DFT results

According to r²SCAN+rVV10, Hf2Zr2SSe7 (P3m1) (+3% biaxial strain in the (0001) plane, other dimensions held) has a theoretical smallest direct gap of 1.330 eV.

According to hybrid DFT (HSE06), Cd2Pb3S3Te2 (R3m) (uniaxial ε_[1-100] = +3%, ε⊥ = 0) has a theoretical smallest direct gap of 1.501 eV, a strain energy Es of 2.650 meV atom⁻¹ and a σ (uniaxial, tension positive) of 1.075 GPa.

At the DFT (PBEsol) level, AlTlPo2 (I4/mcm) (ε_biax = +1.5% in the (001) plane) (remark: doubtful: the gap is so narrow that the bands may be crossed or inverted) shows a theoretical smallest direct gap of 0.098 eV.

According to GW (G0W0@PBEsol), Rb2TeBr2Cl2I2 (C2/m) has a theoretical smallest direct gap of 3.672 eV.

At the vdW-DF-C09 level, α-alane (AlH3) shows a theoretical smallest direct gap of 2.422 eV. Measurements on AlH3 (R-3c) find an optical gap of 3.72 eV (powder, UV-vis diffuse reflectance absorption edge).

At the DFT (PBEsol) level, AlGaInAs3 (P3m1) (remark: doubtful: the gap is so narrow that the bands may be crossed or inverted) shows a theoretical smallest direct gap of 0.105 eV.

According to TASK, VNb3O10 (Pm) has a theoretical smallest direct gap of 2.592 eV.

According to hybrid DFT (HSE06), Al2Sr3O6 (I4/mmm) (ε_biax = -2.4% in the (100) plane) has a theoretical smallest direct gap of 4.054 eV. Experiment gives unstrained Al2Sr3O6 (Pa-3) a band gap of 6.3 eV.

According to DFT (r2SCAN), Lu2Ba2O5 (C2/m) has a theoretical smallest direct gap of 3.762 eV.

At the HSE06+D3 level, AsH4Br (P4/nmm) shows a theoretical smallest direct gap of 5.036 eV.

At the LDA+U level, Pb2Zn2SSe3 (R3m) (on the lattice of Pb2Cd2SSe3) shows a theoretical smallest direct gap of 1.098 eV.

According to DFT (LDA), an atomically thin sheet of ZrHf4Se10 (+0.75% in-plane biaxial strain) has a theoretical smallest direct gap of 1.224 eV.

According to r²SCAN+D3(BJ), C30H12O4 (P-1) (at a pressure of 2 GPa) has a theoretical smallest direct gap of 1.468 eV. In experiments on C30H12O4 (P-1), the optical gap is 2.2 eV (film, UV-vis absorption onset).

According to hybrid DFT (HSE06), Rb3NaS2 (P-4m2) has a theoretical smallest direct gap of 2.938 eV.

At the DFT (r2SCAN) level, CH2ClI (Pna21) (+0.5% biaxial strain in the (001) plane) shows a theoretical smallest direct gap of 3.802 eV.

According to hybrid DFT (HSE06), an atomically thin sheet of MoWS3Se (uniaxial strain εyy = -2%, y in-plane and ⊥ shortest lattice vector) has a theoretical smallest direct gap of 2.228 eV, a direction-averaged hole mass mh (harmonic mean) of 0.453 mₑ, a strain energy Es of 5.355 meV atom⁻¹ and a uniaxial stress as force per unit width (positive for tension) of -2.986 N/m.

According to M06, Cd7MgSeTe7 (Pmm2) has a theoretical smallest direct gap of 1.974 eV.

According to hybrid DFT (HSE06), Al3Ga2AsSb4 (Cm) has a theoretical smallest direct gap of 1.127 eV.

At the DFT (LDA) level, TlInF6 (R-3) shows a theoretical smallest direct gap of 2.701 eV.

At the GW (G0W0@PBE) level, GeAsS3 (C2/m) shows a theoretical smallest direct gap of 2.440 eV and a median energy of optical transitions of 4.967 eV.

At the hybrid DFT (HSE06) level, NbTaRb2O6 (Imm2) shows a theoretical smallest direct gap of 3.853 eV.

According to DFT (r2SCAN), Ca2Sb3AsP2 (P1) (keeping the Ba2Sb3AsP2 lattice) has a theoretical smallest direct gap of 0.481 eV.

At the hybrid DFT (HSE06) level, BaAl4O7 (C2/c) (+3.6% uniaxial strain along [001]) shows a theoretical smallest direct gap of 5.590 eV, a strain energy Es of 9.045 meV atom⁻¹ and a σ (uniaxial, tension positive) of 5.954 GPa.

According to DFT (r2SCAN), Ag3AlGa2S6 (P31c) (+2.4% uniaxial strain along [11-20]) has a theoretical smallest direct gap of 1.625 eV.